Calculated properties

According to DFT (r2SCAN), AgCrTiS₄ (Imma) has a magnetic moment of 0.0 μB per atom.
According to DFT (PBE), Cs₂Li₃GaO₄ (Ibam) has a formation energy of -1.7 eV per atom.
At the hybrid DFT (HSE06) level, Sb₂Te₂Se (P3̄m1) shows a calculated band gap of 0.5 eV. In the lab, Sb2Te2Se (alloy, R-3m) shows a band gap of 0.38 eV (4.2 K, infrared transmission).
At the PBE+U level, BiFeO₃ (Pbam) shows a magnetic moment of 0.0 μB per atom. As measured, BiFeO3 (perovskite) has a saturation moment per atom of 0.01 μB (in a saturating field, 5 K, weak ferromagnetism of canted antiferromagnet, epitaxial film, SQUID magnetometry).
At the DFT (r2SCAN) level, HfMn₂Rh₃ (P3̄m1) shows a formation energy of -0.7 eV per atom.
At the r²SCAN+rVV10 level, UO2(OH)2 (P21/c) (no spin) shows a formation energy of -2.3 eV per atom. As measured, UO2(OH)2 (γ, monoclinic, P21/c) has a formation enthalpy of -1531.4 kJ/mol (298.15 K).
According to DFT (r2SCAN), PaScRu₂ (Fm3̄m) has a formation energy of -0.5 eV per atom.
According to PBE force theorem, mean field, Li₃Mn₂NiAs₃ (P4/nmm) (transition: Néel) has a mean-field Néel temperature by the force theorem of 1099 K.
At the DFT (r2SCAN) level, double perovskite Cs₂KAgF₆ shows a shear modulus of 18 GPa and a Young's modulus of 46 GPa.
According to the RPA on the rivals' mixture (on PBE's orbitals), LiOH·3H₂O (P1) has an energy above the rivals' mixture by the RPA of 44 meV per atom.
At the r²SCAN+rVV10 level, CsAu3S2 (Cmcm) shows a volume of 32 Å³ per atom. As measured, CsAu3S2 (P-3m1) has a volume of 28.11 Å³/atom (diffraction).
At the PET-OMat, harmonic (on a structure that the potential relaxed and DFT didn't) level, Li4IrO4 (I4/m) shows a lowest optical phonon at Γ (negative if imaginary) by a learned potential of 163 cm⁻¹, a highest phonon at Γ without the LO shift by a learned potential of 712 cm⁻¹, a lowest phonon among the waves that double the cell (negative if imaginary) by a learned potential of -64 cm⁻¹, a most imaginary phonon (negative, or 0 if there is none) by a learned potential of -64 cm⁻¹ and a top of the phonon spectrum by a learned potential of 712 cm⁻¹.